{"formula": "Ga3AlP2As2", "sg": "Fmm2", "case": "+5.4% shear strain between [010] and [001]", "xc": "DFT (PBEsol)", "remark": "without LO-TO splitting", "highest Γ-point phonon frequency [1/cm]": 420}
{"formula": "rhombohedral As2BiIn4N", "sg": "#160", "xc": "r2SCAN meta-GGA", "remark": "without LO-TO splitting", "highest Γ-point phonon frequency [1/cm]": 512}
{"formula": "In3AlSbP3", "sg": "Pmm2", "xc": "HSE06 hybrid DFT", "remark": "without LO-TO splitting", "highest Γ-point phonon frequency [1/cm]": 395}
{"formula": "orthorhombic Ga2SeTe2", "sg": "#44", "xc": "DFT (PBEsol)", "remark": "without LO-TO splitting", "highest Γ-point phonon frequency [1/cm]": 260}
{"formula": "rhombohedral Ga", "sg": "#166", "xc": "DFT (PBEsol)", "remark": "without LO-TO splitting", "highest Γ-point phonon frequency [1/cm]": 276, "measured": "Ga (Cmce): highest zone-centre phonon = 246 cm⁻¹ (Raman scattering)"}
{"formula": "monoclinic AlGaTe3", "sg": "#9", "case": "biaxially strained by -2% in the (100) plane", "xc": "PET-OMat-S (machine-learned potential)", "remark": "without LO-TO splitting", "highest Γ-point phonon frequency [1/cm]": 329}
{"formula": "AlSiCN", "sg": "P3m1", "xc": "DFT (PBEsol)", "remark": "without LO-TO splitting", "highest Γ-point phonon frequency [1/cm]": 792}
{"formula": "trigonal Cr6S", "sg": "#162", "xc": "HSE06 hybrid DFT", "remark": "without LO-TO splitting", "highest Γ-point phonon frequency [1/cm]": 513}
{"formula": "hexagonal LiNOZr", "sg": "#187", "xc": "DFT (PBEsol)", "remark": "without LO-TO splitting", "highest Γ-point phonon frequency [1/cm]": 580}
{"formula": "rhombohedral As2Ga4InN3", "sg": "#160", "xc": "r2SCAN meta-GGA", "remark": "without LO-TO splitting", "highest Γ-point phonon frequency [1/cm]": 629}
{"formula": "hexagonal TeZr2", "sg": "#194", "xc": "r2SCAN meta-GGA", "remark": "without LO-TO splitting", "highest Γ-point phonon frequency [1/cm]": 233}
{"formula": "InAl3P4", "sg": "P3m1", "xc": "DFT-LDA", "remark": "without LO-TO splitting", "highest Γ-point phonon frequency [1/cm]": 460}
{"formula": "tetragonal AgTiZr", "sg": "#129", "xc": "MACE-MPA-0 (machine-learned potential)", "remark": "without LO-TO splitting", "highest Γ-point phonon frequency [1/cm]": 267}
{"formula": "Rb2SnMg2Te4", "sg": "C2/m", "xc": "r2SCAN meta-GGA", "remark": "without LO-TO splitting", "highest Γ-point phonon frequency [1/cm]": 293}
{"formula": "rhombohedral Sb", "sg": "R-3m", "case": "-1.5% biaxial strain in the (10-10) plane", "xc": "PET-OMAD-S (machine-learned potential)", "remark": "without LO-TO splitting", "highest Γ-point phonon frequency [1/cm]": 130, "measured": "unstrained Sb (rhombohedral beta-antimony, R-3m): highest zone-centre phonon = 150.1 cm⁻¹ (Raman microscopy)"}
{"formula": "gamma-Mg2O4Si", "case": "+3% biaxial strain parallel to (110), zero out-of-plane strain", "xc": "r2SCAN+D4", "remark": "without LO-TO splitting", "highest Γ-point phonon frequency [1/cm]": 791, "measured": "unstrained Mg2O4Si (Fd-3m): highest zone-centre phonon = 834 cm⁻¹ (Raman)"}